crystal & space group & method & result & measured \\
\hline
CaBrCl & P4/nmm & r2SCAN, of the electrons alone, at long wavelengths & refr. index 1.853; birefringence 0.009 & - \\
SrLaGaO4 & I4mm & r2SCAN, of the electrons alone, at long wavelengths & refr. index 2.053; birefringence 0.039 & SrLaGaO4 (alloy, I4/mmm): refractive index = 2.0189 (in the basal plane, ellipsometry at 488 nm) \\
trigonal germanium dibromide (GeBr$_2$) & P$\bar{3}$m1 & r2SCAN, of the electrons alone, at long wavelengths & refr. index 2.285; birefringence 0.527 & - \\
orthorhombic Li$_3$H$_2$F & Cmc2$_1$ & r2SCAN, of the electrons alone, at long wavelengths & refr. index 1.599; birefringence 0.086 & - \\
PbBO2F & P21 & r2SCAN, of the electrons alone, at long wavelengths & refr. index 1.805; birefringence 0.168 & - \\
tetragonal Ba$_3$Lu$_2$O$_5$Te & P4/mmm & r2SCAN, of the electrons alone, at long wavelengths & refr. index 2.160; birefringence 0.021 & - \\
AlTaO4 & Pbcn & HSE06, of the electrons alone, at long wavelengths & refr. index 2.060; birefringence 0.092 & - \\
orthorhombic trisodium borate (Na$_3$BO$_3$) & Cmc2$_1$ & PBEsol, of the electrons alone, at long wavelengths & refr. index 1.583; birefringence 0.081 & - \\
monoclinic PdSeS & Cc & r2SCAN, of the electrons alone & refr. index 4.395; birefringence 0.825 & - \\
cubic CuZnP & F$\bar{4}$3m & r2SCAN, of the electrons alone, at long wavelengths & refr. index 4.380; birefringence 0.000 & - \\
KNa5Te2F2 & P4/mmm & r2SCAN, of the electrons alone, at long wavelengths & refr. index 1.914; birefringence 0.030 & - \\
monoclinic Na$_2$BiSbS$_4$ & P2/m & r2SCAN, of the electrons alone, at long wavelengths & refr. index 2.856; birefringence 0.849 & - \\
K3TaO4 & Pmn21 & r2SCAN, of the electrons alone, at long wavelengths & refr. index 1.541; birefringence 0.014 & - \\
cubic Cu$_4$TiSe$_4$ & P$\bar{4}$3m & r2SCAN, of the electrons alone & refr. index 3.100; birefringence 0.000 & - \\
monoclinic CsRb$_2$LuF$_6$ & P2$_1$/c & r2SCAN, of the electrons alone, at long wavelengths & refr. index 1.433; birefringence 0.007 & - \\
Cs12Zr6AsF33 & P1 & r2SCAN, of the electrons alone, at long wavelengths & refr. index 1.618; birefringence 0.210 & - \\
triclinic VTcO$_6$ & P1 & r2SCAN, of the electrons alone & refr. index 2.445; birefringence 0.677 & - \\
tetragonal KVWO$_6$ & P4$_1$ & r2SCAN, of the electrons alone, at long wavelengths & refr. index 2.117; birefringence 0.201 & - \\
rhombohedral potassium lanthanum sulfide (KLaS$_2$) & R$\bar{3}$m & r2SCAN, of the electrons alone, at long wavelengths & refr. index 2.086; birefringence 0.263 & - \\
trigonal BaCa$_2$GeF$_2$ & P$\bar{3}$m1 & r2SCAN, of the electrons alone, at long wavelengths & refr. index 2.542; birefringence 0.172 & - \\
cubic cuprous phosphide (Cu$_3$P) & Pm$\bar{3}$m & r2SCAN, of the electrons alone, at long wavelengths & refr. index 2.980; birefringence 0.000 & - \\
monoclinic BaBr$_2$Cl$_4$ & C2/m & r2SCAN, of the electrons alone & refr. index 1.903 & - \\
normal spinel magnesium aluminum oxide & - & r2SCAN, of the electrons alone, at long wavelengths & refr. index 1.700; birefringence 0.000 & refractive index = 1.718 (powder, at 589 nm, grain immersion) \\
orthorhombic CdHSI & Pmn2$_1$ & r2SCAN, of the electrons alone, at long wavelengths & refr. index 2.230; birefringence 0.069 & - \\